We ran r2SCAN on ZrRuSi (P-62m, hexagonal) (under biaxial strain of +3% in the (11-20) plane) and found that its volume per atom is 16 A^3/atom. Experimentally, unstrained ZrRuSi (P-62m) has a volume of 15.78 Å³/atom (diffraction).